Calculated properties

2H-WS$_{2}$ (P6$_{3}$/mmc) by rev-vdW-DF2 → lattice constant a 3.170 angstrom, unit-cell edge length c 12.40 angstrom, calculated density 7.631 g/cm^3, mean distance to the closest neighbouring atom 2.416 angstrom, average interlayer spacing 6.200 angstrom; vs measured: a = 3.155, c = 12.35 Å (hexagonal), density 7.5 g/cm³ (hexagonal, 298 K)
potassium magnesium hydride (K$_{2}$MgH$_{4}$) (I4/mmm), O replacing H (OH) (2-fold site), doped with 5% oxygen and biaxially strained by +3.6% in the (001) plane by LDA → calculated largest eigenvalue gap in the neighborhood of the Fermi level 3.295 eV, calculated highest occupied to lowest unoccupied eigenvalue gap 0.000 eV
SnGeO$_{4}$ (Cmmm), N replacing O (NO) (next to 1 Ge and 2 Sn), 1/16 substitution by GGA-PBEsol (remark: doubtful) → highest spin magnetic moment among all atomic sites 0.535 μB
Ge (1 1 1) surface, d$_{slab}$ = 16.4 Å, hydrogen termination by r²SCAN → IP 4.5 eV
Co2Pd (Immm), (001) surface, 7.9 Å film by GGA-PBEsol → net magnetization 1.4 μB per atom
Ni$_{3}$PtGe$_{2}$Si$_{2}$ (Pm) by GGA-PBE → density of electronic states g(E) within roughly 0.4 eV on either side of the Fermi level 0.318 states/eV per atom, energy of mixing ΔE$_{mix}$ (reference states: Ni$_{2}$GeSi and Pt$_{2}$GeSi, both in space group P21/m) -0.257 meV per atom
lithium manganese cobalt arsenide (Li$_{2}$MnCoAs$_{2}$) (P$\bar{4}$m2), (0 0 1)-oriented surface, film 18.7 angstroms in thickness by GGA-PBE (remark: doubtful) → net magnetization 0.3 μB per atom
lithium gallium selenide (LiGaSe$_{2}$) (R3m), (11$\bar{2}$0)-oriented surface, film 16.2 angstroms in thickness by HSE → E$_{vac}$ − E$_{CBM}$ 4.5 eV
TiSiC$_{2}$ (10$\bar{1}$0) surface (P6$_{3}$mc), film 14.0 angstroms in thickness by GGA-PBEsol → E$_{vac}$ − E$_{CBM}$ 4.4 eV
osmium platinum oxide (OsPtO$_{4}$) (Cmmm) by GGA-PBE (remark: without LO-TO splitting) → maximum zone-center phonon frequency (no LO-TO splitting) 710 1/cm
MgSc2Se4 (I41/amd), Bi substituting for Mg, 1 in 4 by AM05 (remark: doubtful: it includes the strain energy of another functional's geometry) → substitutional energy 3.0 eV
K4CdAs2 (R-3m) by r²SCAN → volume per atom 38 Å³/atom; vs measured: volume 38.42 Å³/atom (diffraction)
Fe-Ni compound FeNi$_{2}$ (I4/mmm), (1 1 0)-oriented surface, film 7.1 angstroms in thickness by GGA-PBE (remark: doubtful) → DOS spin polarization near E$_{F}$ -71.22 %
magnesium zinc mercury oxide (Mg$_{3}$Zn$_{2}$HgO$_{6}$) (C2), (1 0 0)-oriented surface, film 9.8 angstroms in thickness by GGA-PBEsol → mean distance to the closest neighbouring atom 1.949 angstrom, vertical distance between the film's topmost and bottommost nuclei 8.733 angstrom, shortest interatomic contact 1.854 angstrom
PbCl2-type YbH$_{2}$ (1 1 0) surface, film 5.9 angstroms in thickness by GGA-PBEsol (remark: 4f levels left out) → E$_{vac}$ − E$_{CBM}$ 1.8 eV
wurtzite ZnO (P63mc), (11-20) surface, 8.2 Å film by Tersoff (force field) → γ$_{surf}$ 0.6 J m⁻²